Computed values

compound  space group  experimental value  functional  remark  calculated E_gap [eV]
double perovskite Ba2ScNbO6  No. 225  -  G0W0 with spin-orbit coupling  -  4.6
K2LiRuH6  No. 164  -  HSE06  -  2.4
MgHgSn2P4  No. 82  -  r2SCAN  -  0.9
wurtzite ZnSe  -  band gap = 2.8 eV (wurtzite, 300 K, direct)  HSE06  -  2.5
K2Cu(CO3)2  No. 43  -  HSE06  -  3.9
ErCo2B2  No. 139  -  r2SCAN  4f levels left out  0.0
AgCuS  No. 62  AgCuS (room-temperature orthorhombic (beta), Cmc21): band gap = 0.9 eV (optical diffuse reflectance)  HSE06+D3  -  1.5
diamond-cubic Ge  -  -  r2SCAN  -  0.4